First-principles data

Crystal, Space group, System, Method, Remark, Result, measured
Ir2 Zn1 Zr1, "P4/mmm, No. 123", -, WC, -, mean density of states in a window of roughly ±0.2 eV centred on E_F 0.226 states/eV per atom; average Fermi velocity 5.677 10⁵ m/s, -
3R-WSe2, -, -, optB88-vdW, -, V/N 21.5 Å3/atom, WSe2 (P63/mmc): volume = 20.15 Å³/atom (diffraction)
C1 N2 Zn1, "R-3m, No. 166", -, HSE06, -, crystallographic density D_x 4.048 g cm⁻³; ⟨d_NN⟩ 1.465 Å; a-axis lattice constant 3.269 Å; lattice parameter c 14.02 Å; mean bond length between the Zn site and its 6 nearest neighbours 2.191 Å, -
Al6 Pt1, "C2/m, No. 12", -, HSE06, -, ΔH_f -0.33 eV per atom, -
VPt, P4/mmm, +2% uniaxial strain along [001], PBEsol, without LO-TO splitting, highest-frequency Γ mode without LO–TO splitting 217 cm^-1, -
Cd1 Se1, "Fm-3m, No. 225", -1% biaxial strain parallel to (001), MN15-L, -, calculated VBM–CBM gap 0.30 eV, unstrained Cd1 Se1 (P63mc): band gap = 1.8 eV (0 K)
YLuVAsO8, I-4m2, -, PBEsol, -, elastic constant C44 54.61 GPa; maximum zone-centre vibrational frequency of the computational cell 903.4 cm^-1; alloy formation enthalpy from the I-4m2 parent compounds Y2VAsO8 and Lu2VAsO8 5.800 meV/atom; Poisson's ratio (Voigt–Reuss–Hill average) 0.326; longitudinal wave speed c_L in a polycrystal 6.229 km s⁻¹; isotropic aggregate V_S 3.167 km s⁻¹, -
In4GaAl3Sb8, P-4m2, -, PET-OMat-S (machine-learned potential), -, "lowest optical phonon frequency at Γ (imaginary shown as negative) 27.91 cm^-1; κ_l,avg (300 K) 10.20 W/m-K; basal-plane (⊥ c) lattice thermal conductivity at room temperature 11.34 W/m-K; c-axis lattice thermal conductivity at room temperature 7.927 W/m-K; Tr(κ_L)/3 at room temperature with zero isotopic mass variance 10.27 W/m-K", -